CdZnS2 [P3m1], -1.2% uniaxial strain along [1-100] by PET-OMat-S (machine-learned potential) -> average volume per atom 23 Å^3/atom
W7Mo [P-4m2, no. 115], uniaxial [001] strain of -1.6% by GFN1-xTB (tight binding) -> average volume per atom 18 Å^3/atom
LiBaF3 [Pm-3m] by GGA-PBEsol -> low-frequency dielectric constant 15; vs measured: static permittivity = 11.71 (cubic)
hcp iridium, (11-20) in-plane biaxial strain of -3% by GGA-PBE (remark: doubtful) -> Fermi-surface average of vF 4.960 10⁵ m/s
SnGeS4 [P3m1, no. 156] by PET-MAD-S 1.6+D3(BJ) (machine-learned potential) -> ΔEf -0.5 eV/atom
hcp gold [P63/mmc, no. 194] by optB88-vdW (remark: without LO-TO splitting) -> highest Γ-point phonon frequency 136 cm-1
ZnCd3S4 [Cm, no. 8] by GGA-PBE -> average volume per atom 25 Å^3/atom
Mg2HgZnS4 [P4mm, no. 99] by GGA-PBEsol -> minimum optical phonon frequency ω_min at the Γ point (imaginary modes negative) -54.82 cm-1
bcc metallic silver by LAK -> Fermi-surface average of vF 14.84 10⁵ m/s
BaCu3O4 [Cmmm, no. 65], (001) in-plane biaxial strain of +3% by DFT-LDA -> lattice parameter a 5.582 Å, lattice constant b 11.17 Å, c lattice constant 3.724 Å, theoretical density 5.604 g cm⁻³, average nearest-neighbor distance ⟨dNN⟩ 2.029 Å, minimum first-shell distance around O 1.909 Å; vs measured: BaCu3O4 (Cmmm): a = 5.5, b = 10.98 Å (X-ray diffraction, on the paper's own axes)
aluminum orthoniobate [Cmmm, no. 65], uniaxial [001] strain of +1% by DFT-LDA (remark: without LO-TO splitting) -> highest Γ-point phonon frequency 837 cm-1
Ba2TaSnO6 [P4/mmm] by DFT-LDA (remark: doubtful: it includes the strain energy of another functional's geometry) -> ΔEf -3.0 eV/atom
InGa2SbAs2 [P3m1, no. 156] by MACE-MPA-0 (machine-learned potential) -> Voigt–Reuss–Hill shear modulus 24.22 GPa, Hill Young's modulus EH 62.71 GPa, elastic stiffness c11 88.58 GPa, elastic stiffness c12 34.00 GPa, elastic stiffness c13 28.47 GPa, elastic stiffness c33 98.65 GPa
In4Ga2AsSb5 [P3m1, no. 156] by optB86b-vdW -> average volume per atom 32 Å^3/atom
La3Mg [Pm-3m, no. 221] by r2SCAN meta-GGA -> Poisson's ratio (Hill) 0.231, polycrystalline longitudinal sound velocity 3.234 km s⁻¹, polycrystalline shear wave velocity 1.913 km s⁻¹, Debye temperature ΘD from the average sound velocity 194.9 K
elemental selenium [P3121, no. 152], (0001) in-plane biaxial strain of -1% by HSE06 hybrid DFT -> calculated band gap 1.0 eV; vs measured: unstrained Se (P3121): band gap = 1.8 eV (0 K)
Sc2TaNbO8 [I-4, no. 82], (001) in-plane biaxial strain of -1% by MACE-MPA-0+D3(BJ) (machine-learned potential) -> energy relative to the unstrained structure 3.142 meV atom⁻¹, mean in-plane stress σ∥ (positive = tensile) -4.665 GPa
TiMo7 [P2/m, no. 10] by PBE+D2 -> density of states within about 0.2 eV of the Fermi energy 0.552 states/eV per atom
NbCuCoAg [Pmmm] by MACE-MPA-0 (machine-learned potential) -> minimum optical phonon frequency ω_min at the Γ point (imaginary modes negative) -57.47 cm-1
KLaHf2O6 [I-42m, no. 121] by GGA-PBE -> hole effective mass mh* harmonically averaged over directions 1.259 mₑ
Hf2Zr2C3N [R3m, no. 160] by DFT-LDA -> density of states within about 0.2 eV of the Fermi energy 0.160 states/eV per atom
Ba3Sn2 [P43212, no. 96], +1% strain along [001], no Poisson relaxation by GGA-PBEsol -> energy relative to the unstrained structure 0.534 meV atom⁻¹, stress along the uniaxial loading direction (positive for tension) 0.542 GPa
B11 TiAg, uniaxial [100] strain of -1.5% by DFT-LDA -> density of states within about 0.2 eV of the Fermi energy 0.502 states/eV per atom, Fermi-surface average of vF 3.612 10⁵ m/s, energy relative to the unstrained structure 2.265 meV atom⁻¹, stress along the uniaxial loading direction (positive for tension) -2.040 GPa
double perovskite Cs2CuBiCl6 [Fm-3m], at 8 GPa by SevenNet-l3i5 (machine-learned potential) -> minimum optical phonon frequency ω_min at the Γ point (imaginary modes negative) 33.24 cm-1